DFT results

We ran DFT-PBEsol on a neutral v_Si center in willemite-II Si3N4 (28-atom simulation cell, N-rich chemical potentials) (remark: doubtful: it includes the strain energy of another functional's geometry) and found that its formation energy is 8.16 eV.

We ran PBE+D3(BJ) on a sheet of NbSnS4 [P2/m] (4 layers) and found that its mean distance to the nearest neighbour is 2.484 Å, its height between the outermost atoms is 19.76 Å and its mean spacing of the layers is 5.604 Å.

When NbN (phase not stated) is measured, the formation enthalpy is -235.9 kJ/mol, or -1.222 eV/atom (298 K). We ran rev-vdW-DF2 on WC-type NbN (remark: doubtful: it includes the strain energy of another functional's geometry) and found that its formation energy is -1.33 eV/atom.

When a neutral Tl_Ga center in a sheet of TlGaSSe (36 atoms per supercell) is calculated with DFT-PBE (remark: doubtful), the electron affinity is 4.95 eV.

We ran SevenNet-0+D3(BJ) (machine-learned potential) on LiBiO3 [No. 167] and found that its volume is 12.3 Å³/atom.

We ran PBE+D3(BJ) on a 2D form of InOBr [No. 59] (thickness 1 layer) (remark: doubtful) and found that its hole mass (harmonic mean over directions) is 1.321 m_e.

When a neutral v_N center in rock-salt HfN [No. 225] (32 atoms per supercell) is calculated with DFT-PBE, the mean outward shift of the defect site's first shell of neighbours is -0.009 Å and the largest shift of a host atom is 0.028 Å.

When Co2NiCu [I4/mmm] is calculated with DFT-PBEsol, the net magnetic moment is 0.96 μB/atom.

When a 2D form of hexagonal GaTe (N = 2 layers) is calculated with PBE+D3(BJ), the mean distance to the nearest neighbour is 2.564 Å, the height between the outermost atoms is 13.36 Å and the mean spacing of the layers is 8.352 Å.

When Ru2WN3 [No. 156] is calculated with DFT (r2SCAN), the density of states within about 0.4 eV of the Fermi level is 0.568 states/eV per atom.

When the (010) surface plane of orthorhombic MgSiN2 [No. 33] (16.2 Å thick film) is calculated with DFT-PBE (remark: doubtful: it includes the strain energy of another functional's geometry), the surface energy is 2.04 J/m2.

We ran DFT-PBEsol on a neutral v_B center in BP [No. 44] (B-rich chemical potentials, 32 atoms per supercell, biaxial ε_∥ = -1.2% in (110)) and found that its formation energy is 3.89 eV.

We ran DFT (LDA) on Se substituting for N in Ti2CN [R-3m] (25% Se) and found that its density of states within about 0.4 eV of the Fermi level is 0.371 states/eV per atom.

When Co2Ni3Al5 [No. 65] is calculated with DFT-PBEsol, the density of states within about 0.4 eV of the Fermi level is 0.501 states/eV per atom.

When undoped AlAs (F-43m) is measured, the band gap is 2.16 eV (298 K). We ran DFT-PBEsol on a neutral v_As center in wurtzite AlAs (36 atoms per supercell) and found that its theoretical widest gap near the Fermi level is 0.646 eV and its theoretical gap between filled and empty levels is 0.000 eV.

We ran PW91 on Y2LuScO6 [R3] (remark: doubtful: it includes the strain energy of another functional's geometry) and found that its formation energy is -3.58 eV/atom.

When a sheet of Ge2NI [Pmn21] (1 layer) is calculated with DFT (LDA) (remark: doubtful: it includes the strain energy of another functional's geometry), the formation energy is 0.06 eV/atom.

When S substituting for P in LiFeP [P4/nmm] (1 in 8) is calculated with SevenNet-l3i5 (machine-learned potential), the substitution energy is -0.09 eV.

When Hf4Zr2TiIrSi8 [No. 6] is calculated with optB88-vdW (remark: doubtful: it includes the strain energy of another functional's geometry), the energy of mixing from Hf4Ti3IrSi8 and Hf4Zr3IrSi8 in the Pm structure is 7.825 meV/atom.

When MgZn4O5 [No. 82] is calculated with DFT-PBEsol, the volume is 11.8 Å³/atom.

When BaPb3Ti4O12 [I4mm] is calculated with DFT-PBE, the energy of mixing from PbTiO3 and BaTiO3 in the P4mm structure is -0.022 meV/atom.

When a neutral v_W center (site 3 of 3) in W3MoSe8 [No. 25] (24-atom supercell, elemental reference states) is calculated with vdW-DF-C09 (remark: doubtful: it includes the strain energy of another functional's geometry), the formation energy is 4.66 eV.

Measurements on CrVO4 (Cmcm) find an optical gap of 2.62 eV (from a Tauc plot for direct transitions, at room temperature, by optical absorption, on a pressed polycrystalline pellet). When a Hf_V center in orthorhombic CrVO4 (doped with 25% hafnium) is calculated with DFT-PBE, the theoretical widest gap near the Fermi level is 0.656 eV and the theoretical gap between filled and empty levels is 0.000 eV.

We ran DFT-PBE on the (100) surface plane of Zr3Si2 [No. 127] (10.7 Å thick film) and found that its surface energy is 2.24 J/m2.

When a sheet of AlGa3Te4 is calculated with DFT-PBEsol, the electron affinity is 3.87 eV.

When a neutral v_Nb center in sulvanite-type Cu3NbS4 (32-atom supercell, elemental reference states) is calculated with vdW-DF2, the formation energy is 5.63 eV.

We ran DFT-PBE on a 2D form of Sb2TaNbS8 and found that its highest zone-centre vibration of the computed cell is 335.1 cm⁻¹.

When a neutral v_C center (site 1 of 2) in Hf7ZrC4N4 [No. 42] (32-atom supercell, elemental reference states) is calculated with DFT-PBEsol, the formation energy is 2.04 eV.

We ran hybrid DFT (HSE06) on a neutral v_O center (4-fold site) in ScTaO4 [No. 15] (24 atoms per supercell) and found that its theoretical widest gap near the Fermi level is 2.986 eV and its theoretical gap between filled and empty levels is 2.061 eV.

We ran DFT-PBEsol on the (10-10) surface of Fe2Ni [P-3m1] (3.5 Å film) and found that its work function is 4.21 eV.

When sulvanite-type Cu3TaSe4 is calculated with DFT-PBEsol, the formation energy is -0.48 eV/atom.

Experimentally, bulk AlP (F-43m) has a band gap of 2.45 eV (300 K, indirect absorption edge). We ran DFT-PBEsol on the (110) surface plane of zinc-blende AlP [No. 216] (17.4 Å thick film) and found that its theoretical band gap is 1.04 eV.